Compound  Space group  System  Functional  Remark  Volume [Å³ per atom]  measured
TiNb2Ru4Al  R3m  R3m-ordered, unlike-pair fraction 50%  GGA-PBEsol  -  14.6  -
ordered AlSe0.25S0.75  Cm  -  rev-vdW-DF2  -  22.7  -
Sr2Y2O2S3  C2/m  -  GGA-PBEsol  -  21.8  -
Y4GeBiSe2  Imma  at 1.5 GPa  r2SCAN meta-GGA  -  25.9  -
LaPt2Zn2  I4/mmm  -  r2SCAN meta-GGA  -  19.4  -
TlBi2  P6/mmm  -  r2SCAN meta-GGA  -  32.2  -
CaIrO3  P6322  -  r2SCAN meta-GGA  -  13.5  CaIrO3 (Cmcm): volume 11.34 Å³/atom (diffraction)
PtSbS  P2_13  at p = 6 GPa  DFT-LDA  -  18.4  -
Ti3Ni4  I4/mmm  -  r2SCAN+rVV10  -  12.8  Ti3Ni4 (R-3): volume 13.23 Å³/atom (diffraction)
SrAg3Al2  P6/mmm  under uniaxial strain of -1.5% in the [0001] direction  MACE-MPA-0 (machine-learned potential)  -  21.4  -
KYIn2Cl6  R3  R3-ordered, unlike-pair fraction 70%  GGA-PBEsol  doubtful: it relaxed to a cell whose proportions differ from the given one's by over 8%  31.7  -
MgHg3S4  R3m  -  HSE06 hybrid DFT  -  25.2  -
Ir3Ni  P4/mmm  -  GGA-PBEsol  -  13.2  -
Y6In2O  Fm-3m  -  TM  -  24.8  -
Au2In2Sb  P-3m1  -1% biaxial strain parallel to (0001)  vdW-DF3-opt1  -  23.9  -
Sn8SiC7  P3m1  at p = 2 GPa  r2SCAN+rVV10  -  17.0  -
ordered Nb0.75Ta0.25Mo  P4/mmm  -  GGA-PBEsol  -  16.3  -
BaV3O8  P2_1/m  -  r2SCAN meta-GGA  -  13.5  -
Sn3S2Te4  P3m1  -  rev-vdW-DF2  -  28.3  -
chalcopyrite CuGaS2  I-42d  -1% uniaxial strain along [110]  GGA-PBEsol  -  18.5  unstrained CuGaS2 (I-42d): volume 18.72 Å³/atom (diffraction)
CdSnSSe  Pmm2  at p = 4 GPa  rVV10  -  23.2  -
KNbO3  Amm2  at p = 7.5 GPa  vdW-DF2  -  13.2  KNbO3 (Amm2) at ambient pressure: volume 12.94 Å³/atom (diffraction)
MnNiV2O7  C2  -  r2SCAN meta-GGA  not the ground state  12.0  -
ordered MgS0.5Se0.25Te0.25  P3m1  -2% biaxial strain parallel to (0001)  MACE-MPA-0 (machine-learned potential)  -  26.3  -
LiAs3O8  C2/m  +3% biaxial strain parallel to (001)  CHGNet 0.3.0 (machine-learned potential)  -  12.7  -
ordered Sn0.5Ge0.5O2  I4_1/amd  -  PET-OMat-S+D3(BJ) (machine-learned potential)  -  11.7  -
MnNiP  P4/nmm  -  MACE-MPA-0 (machine-learned potential)  -  11.5  -
CsAsS3  Immm  -  GGA-PBEsol  -  30.5  -
In4P2BiSb  Pmm2  -  SCAN  -  30.6  -
MnN  I4/mmm  -1% biaxial strain parallel to (001)  TM  -  8.7  -
CaCd  Pnma  -  MACE-MPA-0 (machine-learned potential)  -  30.1  -
NaBi2TaO6  R3  R3-ordered, unlike-pair fraction 46%  r2SCAN meta-GGA  -  14.6  -